Simulation summary

Sr2PdCuAs2 in #187 by BLYP → mean atomic volume 25 A^3/atom
Si4C3Ge in #215, pressurized to 1.5 GPa by LAK → N(E) within ~0.2 eV of E_F 0.100 states/eV per atom
Na4H2O2BrCl in Pm by r2SCAN+D3(BJ) → frequency of the highest optical mode at Γ in the computed cell 3774 cm⁻¹, ΔH_mix relative to Na2HOCl (P21/m) and Na2HOBr (P21/m) 3.501 meV/atom
Ba2FeAuN in P4/mmm by DFT-HSE06 → K_0 51 GPa
BaAu2Si2 in I4/mmm by HISS+SOC → lowest zone-center optical phonon frequency (negative if imaginary) 49.38 cm⁻¹
In2GaAlAs4 in Pmm2 by DFT (LDA) → mean atomic volume 25 A^3/atom
LuTaSe4 in #13 by BEEF-vdW (remark: without LO-TO splitting) → highest optical phonon frequency at Γ 254 cm⁻¹
TiCr5 in #12, -1.6% equibiaxial strain in (010) by MACE-MPA-0 (machine-learned potential) → mean atomic volume 12 A^3/atom
Ba2ScO3F in P4/nmm, -2.4% uniaxial strain along [001] by DFT-r2SCAN (remark: without LO-TO splitting) → highest optical phonon frequency at Γ 613 cm⁻¹
Nb3VO10 in P1 by DFT (LDA) (remark: doubtful: it includes the strain energy of another functional's geometry) → ΔH_mix relative to V2O5 (Cc) and Nb2O5 (Cc) -12.69 meV/atom
V2Al3Zn3 in #21 by HSE03 → N(E) within ~0.4 eV of E_F 0.307 states/eV per atom, spin polarisation near the Fermi level -79.58 %, largest single-site spin moment (m_max) 1.806 μ_B
MgZn2O3 in I-4m2, at 2 GPa by TM → theoretical energy band gap 1.4 eV; vs experiment: MgZn2O3 (alloy, P63mc): band gap = 3.99 eV (film, optical transmission)
B1 magnesia, +1.5% axial strain in the [111] direction by DD-RSH-CAM → theoretical energy band gap 8.3 eV; vs experiment: unstrained MgO (Fm-3m): band gap = 8.0 eV (probably optical gap)
Ag2InBSe4 in #82 by DFT (LDA) → mean atomic volume 22 A^3/atom
HfAg5 in P4/mmm, +2% biaxial strain in the (001) plane by DFT-PBEsol → mean atomic volume 17 A^3/atom
TiCuAl2 in Imm2, on the lattice of CoCuAl2 by HSEsol → N(E) within ~0.2 eV of E_F 0.597 states/eV per atom, Fermi velocity averaged over the Fermi surface 4.892 10⁵ m/s
SiGe in #164 by DFT-HSE06 → a 3.907 Å, lattice constant c 6.454 Å, calculated density 3.921 g cm⁻³, average nearest-neighbor distance 2.395 Å, smallest first-neighbour distance of germanium 2.413 Å, longest Ge bond length in the first coordination shell 2.419 Å
BFCl2 in #63, pressurized to 1.5 GPa by PET-OMat-S+D3(BJ) (machine-learned potential) → mean atomic volume 20 A^3/atom
Ga5P2As2Sb in #160, +1% equibiaxial strain in (10-10) by DFT-HSE06 → theoretical energy band gap 0.4 eV
Ba2Ge3Sn in #25 by PET-OMat-S (machine-learned potential) → E_form -0.5 eV atom⁻¹
Zr2Cu2GaAl in P-6m2 by DFT-r2SCAN → c-axis resistivity scaling figure of merit (ρ_0λ) 10.35 10⁻¹⁶ Ω m²
BaSrNCl in #160 by DFT-r2SCAN (remark: doubtful: two programs disagree under PBEsol) → lattice constant c 22.12 Å
Co5Li in #123 by HSEsol → theoretical energy band gap 0.0 eV
Sr4ZnCdAs4 in #8, at the lattice parameters of Ca4ZnCdAs4 by rev-vdW-DF2 → theoretical E_g^dir 0.805 eV
Zn2SeTe in #122 by DFT-PBEsol (remark: doubtful) → static k value 11
BaPtGa2 in #166 by DFT-r2SCAN → calculated density 8.114 g cm⁻³, average nearest-neighbor distance 2.790 Å, a 4.331 Å, lattice constant c 17.83 Å, avg. NN distance at the Pt site (6 neighbors) 2.575 Å
KRbCl2F2 in #63 by DFT-PBEsol → mean atomic volume 23 A^3/atom
Sc2SnN in #166 by DFT (LDA) → theoretical energy band gap 0.0 eV
KNaAg2Se2 in #164 by DFT-HSE06 → theoretical E_g^dir 0.916 eV
SrHN in #62 by DFT-PBEsol → lowest zone-center optical phonon frequency (negative if imaginary) 80.73 cm⁻¹, average high-frequency dielectric constant 4.838, direction-averaged n(0) 2.200
VTiCN in P4/nmm by DFT-HSE06 → theoretical energy band gap 0.0 eV
ScPtPd2 in P4/mmm by DFT-HSE06 → mean atomic volume 16 A^3/atom